DFT results

SrAg(SeO₃)₂ (space group #15) by r²SCAN -> b-axis hole mass mh,b 29 m_e
V₂Au (space group #12) by r²SCAN (remark: metallic, and in good metals electrons carry most of the heat) -> B/G 2.75, longitudinal acoustic velocity 4.53 km s⁻¹, transverse acoustic velocity 2.24 km s⁻¹, Debye-averaged speed of sound 2.52 km s⁻¹, TD 305 K, minimum phonon thermal conductivity 0.83 W m-1 K-1
TlCu₂Br₂Cl (space group #63) by r2SCAN+rVV10 -> closest Cu–Br contact distance 2.40 Å, closest Cu–Cl contact distance 2.44 Å, closest Tl–Br contact distance 3.36 Å
C4H18Cl3GdN6O8 (space group C2/c) by r2SCAN+rVV10 -> V/N 10 Å3/atom [observed: volume = 10.83 Å³/atom (293 K, diffraction)]
Ac₂CuNiO₆ (space group #225) by r2SCAN+U -> μ_0M_s 0.096 T, spin polarisation at the Fermi level -14 %
ordered Ba₀.₅Ca₀.₅N₂ (space group #5) by r²SCAN -> elastic stiffness constant C11 99.6 GPa, elastic stiffness constant C12 35.3 GPa, elastic stiffness constant C13 43.3 GPa, elastic stiffness constant C22 72.1 GPa, elastic stiffness constant C23 43.7 GPa, elastic stiffness constant C33 97.7 GPa
La₂ScCrS₆ (space group #14) by r²SCAN -> S 3p orbital occupancy per atom 4.7, occupied S 3p band center relative to the valence band maximum -2.24 eV
RaZnOS (space group #63) by r²SCAN -> conduction-band effective mass along a 0.17 m_e, electron effective mass me* along the b direction 0.25 m_e, effective mass of electrons along the crystallographic c axis 0.38 m_e
Cr₃FeP₄ (space group #6) by r²SCAN -> net magnetization 0.3 μB per atom
Ag₂P₇ (space group #12) by r2SCAN shifted to the HSE06 gap -> refractive index for 589 nm light polarised at an angle of 3° to the a-axis 4.02, refractive index at 589 nm approximately along c* 4.08, real part of the refractive index for E ∥ b at 589 nm 4.09
YRu₂GeP (space group #107) by r²SCAN -> real part of the dielectric function at 633 nm 6.9, imaginary permittivity ε″ at 633 nm 13
Zr₆PtIn₂ (space group #189) by r²SCAN -> Zr 4d orbital occupancy per atom 3.0, zirconium 4d band centre (filled states only, Fermi level at zero) -1.44 eV, Pt 5d orbital occupancy per atom 8.7, platinum 5d band centre (filled states only, Fermi level at zero) -4.37 eV, In 5s orbital occupancy per atom 1.2, indium 5s band centre (filled states only, Fermi level at zero) -5.80 eV
Mn(H₂PO₄)₂·2H₂O (space group #14) by r2SCAN+U+rVV10 -> Curie-Weiss temperature θCW -5.8 K
ordered PtSb₀.₇₅As₀.₂₅ (space group #187) by r²SCAN -> V/N 20 Å3/atom
Ba₂Rh₂Ge (space group #15) by r²SCAN -> bare Drude plasma energy 2.62 eV, smallest eigenvalue of the unscreened plasma frequency tensor 1.83 eV, position of the lowest plasmon resonance 10.72 eV, solar absorptance at zero transmittance 49 %, visible light transmission (VLT) through a 10 nm film 29 %, spectral width of the indefinite-permittivity range 0.00 eV
K₆OI₂Cl₂ (space group #12) by r2SCAN+rVV10 -> E_hull 63 meV/atom, cohesive energy Ec 3.01 eV per atom, volumetric mass density 2.42 g/cm3, formation energy E_f calculated with spin–orbit coupling (SOC) -1.735 eV per atom